{"compound": "K-Na-Ba compound KNa4Ba", "space_group": "P-6m2, hexagonal", "method": "PET-MAD-S 1.6 (machine-learned potential)", "average volume per atom [A^3/atom]": 47.9}
{"compound": "SnSiGeC", "space_group": "Imm2, orthorhombic", "method": "GGA-PBEsol", "DOS near EF (about ±0.4 eV) [states/eV per atom]": 0.326}
{"compound": "ordered HgSe0.5Te0.5", "space_group": "Pmc21, orthorhombic", "method": "GGA-PBEsol", "average volume per atom [A^3/atom]": 31.7}
{"compound": "ordered Zr0.25Ti1.75N(010) slab", "space_group": "Amm2, orthorhombic", "system": "t_film = 3.5 Å", "method": "r²SCAN", "E_vac − EF [eV]": 3.74}
{"compound": "Cu3Ti-type Cu3Sn(100) slab", "system": "t_film = 4.3 Å", "method": "r²SCAN", "E_vac − EF [eV]": 4.60}
{"compound": "NaGaF4 (sodium gallium fluoride)", "space_group": "Cmcm, orthorhombic", "method": "GGA-PBEsol", "average volume per atom [A^3/atom]": 13.2}
{"compound": "ordered Hf0.25Zr0.25Ti0.5O2", "space_group": "P2, monoclinic", "system": "neutral O vacancy defect (site 1 of 4), 24-site supercell", "method": "r²SCAN", "average outward displacement of the defect's nearest neighbors [Å]": 0.053, "maximum atomic displacement in the host lattice [Å]": 0.123}
{"compound": "ordered W0.5Mo0.5S0.5Se1.5", "space_group": "P3m1, trigonal", "system": "neutral Se antisite on the S site, 24-site supercell, all Δμ = 0 relative to the elemental phases", "method": "MACE-MPA-0+D3(BJ) (machine-learned potential)", "formation energy E_f [eV]": 0.46}
{"compound": "GeSb2STe3", "space_group": "R3m, rhombohedral", "system": "Ga substituting for Ge, 1 in every 4 substituted", "method": "SevenNet-0 (machine-learned potential)", "remark": "doubtful: it includes the strain energy of another functional's geometry", "ΔE_sub [eV]": -0.11}
{"compound": "Ta2W3CN4", "space_group": "P-6m2, hexagonal", "system": "S substituting for C, 1 in every 4 substituted", "method": "GGA-PBEsol", "ΔE_sub [eV]": 0.53}
{"compound": "TaVH", "space_group": "Fdd2", "system": "(010) surface, 4.5 Å film", "method": "r2SCAN+rVV10", "remark": "doubtful: it includes the strain energy of another functional's geometry", "surface energy σ [J/m²]": 2.17}
{"compound": "cubic perovskite NaZnF3", "method": "SevenNet-l3i5 (machine-learned potential)", "average volume per atom [A^3/atom]": 13.3, "experiment": "NaZnF3 (Pnma): volume 11.72 Å³/atom (293 K, diffraction)"}
{"compound": "TaWN2", "space_group": "Imm2", "system": "neutral Ta vacancy, 32-atom cell", "method": "GGA-PBE", "DOS near EF (about ±0.4 eV) [states/eV per atom]": 0.261}
{"compound": "Ru2Al3", "space_group": "I4/mmm", "system": "Ga substituting for Al (next to 9 Al and 5 Ru), 1 in 27", "method": "GGA-PBE", "DOS near EF (about ±0.4 eV) [states/eV per atom]": 0.331}
{"compound": "HfSiO4", "space_group": "Cmmm, orthorhombic", "method": "HSE06@PBE", "calculated width of the largest electronic gap close to EF [eV]": 3.702, "calculated E_LUMO − E_HOMO [eV]": 3.702, "experiment": "HfSiO4 (amorphous): band gap 6.0 eV"}
{"compound": "Ta2NbC3 (tantalum niobium carbide)", "space_group": "Immm, orthorhombic", "method": "PET-OMAD-S (machine-learned potential)", "remark": "without LO-TO splitting", "top zone-centre optical mode [cm^-1]": 652}
{"compound": "CsI3", "space_group": "Pnma", "system": "(001) surface, 10.1 Å film", "method": "r2SCAN+rVV10", "electron affinity [eV]": 4.01}
{"compound": "Pb6Sn2Se3Te5", "space_group": "Amm2", "method": "GGA-PBEsol", "formation enthalpy [eV atom⁻¹]": -0.40}
{"compound": "AlBN2", "space_group": "P-4m2, tetragonal", "system": "Pb substituting for Al, 1 in every 8 substituted", "method": "r²SCAN", "remark": "doubtful", "ΔE_sub [eV]": 9.21}
{"compound": "Ti3TaSi4 (titanium tantalum silicide)", "space_group": "Pmmm, orthorhombic", "method": "WC", "DOS near EF (about ±0.4 eV) [states/eV per atom]": 0.582}
{"compound": "wurtzite ZnSe", "space_group": "P63mc", "system": "(10-10) surface, 3.5 Å film", "method": "HSE06@PBE", "ionisation energy [eV]": 6.44, "experiment": "ZnSe (F-43m): ionisation energy 6.82 eV (vacuum-cleaved surface)"}
{"compound": "ordered Hf0.75Zr0.25O2", "space_group": "Pmm2, orthorhombic", "system": "neutral Hf vacancy defect (site 1 of 2), 24-site supercell, all Δμ = 0 relative to the elemental phases", "method": "SevenNet-l3i5 (machine-learned potential)", "formation energy E_f [eV]": 15.98}
{"compound": "ordered W0.5Mo0.5C", "space_group": "Pmm2, orthorhombic", "system": "B substituting for C (next to 4 Mo and 2 W), 25% B doping", "method": "LAK", "DOS near EF (about ±0.4 eV) [states/eV per atom]": 0.319}
{"compound": "RuSeTe(100) slab", "space_group": "Pmn21, orthorhombic", "system": "t_film = 9.8 Å", "method": "HSE", "remark": "doubtful: the step to a band edge, which was taken from another method's bands, may not hold here", "electron affinity [eV]": 4.70}
{"compound": "Cr2AlB2 (chromium aluminum boride)", "space_group": "Cmmm, orthorhombic", "system": "Cd substituting for Al, at a (100) biaxial strain of +1% (ordered structure's axes), site fraction 1/5", "method": "GGA-PBEsol", "cell length a [Å]": 2.916, "unit cell dimension b [Å]": 11.09, "unit cell dimension c [Å]": 2.930, "average nearest-neighbor distance at the 2-coordinate dopant site [Å]": 2.344, "atomic volume change ΔΩ/Ω0 [%]": 0.859}
{"compound": "beta-PbO", "system": "nanosheet, 1-layer slab", "method": "revPBE+D3(BJ)", "cleavage energy Ecl [J/m²]": 0.58}
{"compound": "cristobalite-type BAsO4(100) slab", "space_group": "I-4, tetragonal", "system": "t_film = 6.9 Å", "method": "PBE+D3(BJ)", "ionisation energy [eV]": 7.04}
{"compound": "ordered Sn0.5Ge0.25Si0.25(11-20) slab", "space_group": "P3m1, trigonal", "system": "hydrogen-terminated film, 6.4 Å thick", "method": "GGA-PBE", "calculated band gap [eV]": 1.55}
{"compound": "ordered HfGe0.5Si1.5(100) slab", "space_group": "C2, monoclinic", "system": "t_film = 6.6 Å", "method": "MACE-MPA-0 (machine-learned potential)", "surface energy σ [J/m²]": 1.60}
{"compound": "TiNiGe", "space_group": "Pnma", "method": "GGA-PBEsol", "average volume per atom [A^3/atom]": 13.5}
{"compound": "Ta6CN2", "space_group": "P-31m, trigonal", "method": "GGA-PBEsol", "remark": "doubtful: it includes the strain energy of another functional's geometry", "formation enthalpy [eV atom⁻¹]": -1.03}
{"compound": "ordered WSe0.25Te1.75", "space_group": "Pm, monoclinic", "system": "Mo substituting for W (site 1 of 4), 1 in every 8 substituted", "method": "PET-OMat-S (machine-learned potential)", "remark": "doubtful: it includes the strain energy of another functional's geometry", "ΔE_sub [eV]": -0.55}